First-principles data

| crystal | symmetry | functional | remark | result | measured |
|---|---|---|---|---|---|
| tetragonal NbTiCSi | P4/mmm | PBE | - | density 5.486 g/cm³; average nearest-neighbor distance 2.366 Å; lattice constant a 3.346 Å; lattice parameter c 4.890 Å; average nearest-neighbor distance at the 6-coordinate Ti site 2.392 Å | - |
| tetragonal CaPd2Ge2 | I4/mmm | PBE | - | density 6.863 g/cm³; average nearest-neighbor distance 2.684 Å; lattice constant a 4.361 Å; lattice parameter c 10.13 Å; average nearest-neighbor distance at the 4-coordinate Pd site 2.522 Å | a = 4.322, c = 9.967 Å (ThCr2Si2-type tetragonal, 300 K, powder XRD) |
| tetragonal Ba2ZrPbO6 | P4/mmm | PBE | - | density 7.092 g/cm³; average nearest-neighbor distance 2.292 Å; lattice constant a 6.041 Å; lattice parameter c 4.292 Å; average nearest-neighbor distance at the 6-coordinate Zr site 2.107 Å | - |
| monoclinic CsRbLi4Cl6 | C2/m | PBE | - | density 2.595 g/cm³; average nearest-neighbor distance 2.587 Å; lattice constant a 6.888 Å; cell parameter along the b axis 12.59 Å; lattice parameter c 6.886 Å; interaxial angle β in the conventional cell 100.6 degrees | - |
| tetragonal PbSrZr2O6 | P4/mmm | PBE | - | density 6.514 g/cm³; average nearest-neighbor distance 2.258 Å; lattice constant a 4.180 Å; lattice parameter c 8.365 Å; shortest distance between lead and a neighbouring atom 2.956 Å | - |
| trigonal B2NAs | P-3m1 | rev-vdW-DF2 | - | density 4.726 g/cm³; average nearest-neighbor distance 1.991 Å; lattice constant a 2.599 Å; lattice parameter c 6.638 Å; average nearest-neighbor distance at the 6-coordinate As site 2.599 Å | - |
| Fe4Pd | R-3m | PBE | - | density 8.628 g/cm³; average nearest-neighbor distance 2.472 Å; lattice constant a 4.148 Å; lattice parameter c 12.78 Å; average nearest-neighbor distance at the 8-coordinate Pd site 2.576 Å | - |
| monoclinic hafnium(IV) silicate | Pc | PBE | - | density 7.532 g/cm³; average nearest-neighbor distance 1.779 Å; lattice constant a 4.701 Å; cell parameter along the b axis 4.875 Å; lattice parameter c 5.240 Å; interaxial angle β in the conventional cell 96.59 degrees | HfSiO4 (phase not stated): density 6.97 g/cm³ |
| monoclinic GeWO5 | Pm | r²SCAN | - | density 7.050 g/cm³; average nearest-neighbor distance 1.844 Å; lattice constant a 5.999 Å; cell parameter along the b axis 3.631 Å; lattice parameter c 7.284 Å; interaxial angle β in the conventional cell 92.69 degrees | - |
| hexagonal germanium(IV) oxide | P63/mmc | PBEsol | - | density 2.699 g/cm³ | GeO2 (phase not stated): density 4.228 g/cm³ (given as specific gravity) |
| Y4S5O | Cm | PBE | - | density 3.993 g/cm³; average nearest-neighbor distance 2.538 Å; lattice constant a 16.62 Å; cell parameter along the b axis 3.983 Å; lattice parameter c 7.309 Å; interaxial angle β in the conventional cell 113.9 degrees | - |
| cubic Ge3C5 | P-43m | PBEsol | - | density 5.653 g/cm³; average nearest-neighbor distance 1.770 Å; lattice constant a 4.338 Å; average nearest-neighbor distance at the 4-coordinate C site 1.840 Å | - |
| orthorhombic K2MnS2 | Ibam | r²SCAN | not the ground state | density 2.400 g/cm³; average nearest-neighbor distance 2.732 Å; lattice constant a 6.872 Å; cell parameter along the b axis 12.66 Å; lattice parameter c 6.272 Å; average nearest-neighbor distance at the 10-coordinate K site 3.455 Å | a = 6.932, b = 12.636, c = 6.179 Å (diffraction, on the paper's own axes) |
| hafnium indium carbide MAX phase | P63/mmc | PBE | - | density 11.29 g/cm³; average nearest-neighbor distance 2.493 Å; lattice constant a 3.324 Å; lattice parameter c 14.88 Å; average nearest-neighbor distance at the 3-coordinate Hf site 2.271 Å | density 11.57 g/cm³ (theoretical density from lattice parameters), a = 3.3, c = 14.73 Å (MAX phase) |
| InGa2AlAs4 | Pm | PBE | - | density 4.806 g/cm³; average nearest-neighbor distance 2.506 Å; lattice constant a 7.170 Å; cell parameter along the b axis 4.137 Å; lattice parameter c 7.176 Å; interaxial angle β in the conventional cell 109.4 degrees | - |
| rhombohedral Pb2SeTe | R-3m | PBEsol | - | density 8.391 g/cm³; average nearest-neighbor distance 3.099 Å; lattice constant a 4.430 Å; lattice parameter c 21.69 Å; average nearest-neighbor distance at the 6-coordinate Pb site 3.134 Å | - |
| ZnIn4SnN6 | Cm | PBE | - | density 6.547 g/cm³; average nearest-neighbor distance 2.109 Å; lattice constant a 6.112 Å; cell parameter along the b axis 10.58 Å; lattice parameter c 5.707 Å; interaxial angle β in the conventional cell 90.01 degrees | - |
| tetragonal La2TiFeO6 | P4/mmm | PBEsol | - | density 6.963 g/cm³; average nearest-neighbor distance 2.056 Å; lattice constant a 3.869 Å; lattice parameter c 7.608 Å; average nearest-neighbor distance at the 6-coordinate Fe site 1.919 Å | - |
| Nb2CIn MAX phase | P63/mmc | r²SCAN | - | density 8.196 g/cm³; average nearest-neighbor distance 2.401 Å; lattice constant a 3.182 Å; lattice parameter c 14.45 Å; average nearest-neighbor distance at the 12-coordinate In site 3.111 Å | density 8.29 g/cm³ (X-ray diffraction), a = 3.169, c = 14.352 Å (293 K, powder XRD) |
| orthorhombic Sr3P4 | Fdd2 | PBEsol | - | density 3.649 g/cm³; average nearest-neighbor distance 2.572 Å; lattice constant a 14.14 Å; cell parameter along the b axis 17.20 Å; lattice parameter c 5.790 Å; average distance from the P site to its first coordination shell 2.252 Å | a = 14.3, b = 17.372, c = 5.839 Å (on the paper's own axes) |
| Zr3N4 | Fd-3m | PBE | - | density 5.696 g/cm³; average nearest-neighbor distance 2.140 Å; lattice constant a 9.161 Å; average distance from the Zr site to its first coordination shell 2.193 Å | Zr3N4 (phase not stated): density 5.9 g/cm³ |
| KNbS3 | R3m | r²SCAN | - | density 3.175 g/cm³; average nearest-neighbor distance 2.498 Å; lattice constant a 6.897 Å; lattice parameter c 8.690 Å; average nearest-neighbor distance at the 2-coordinate S site 2.494 Å | - |
| tetragonal GaInN2 | P4/nmm | PBE | - | density 7.634 g/cm³; average nearest-neighbor distance 2.117 Å; lattice constant a 3.215 Å; lattice parameter c 8.947 Å; average nearest-neighbor distance at the 6-coordinate Ga site 2.216 Å | - |
| Ti2NbMoO8 | Pm | PBE | - | density 5.088 g/cm³; average nearest-neighbor distance 1.983 Å; lattice constant a 4.772 Å; cell parameter along the b axis 2.953 Å; lattice parameter c 9.556 Å; interaxial angle β in the conventional cell 90.17 degrees | - |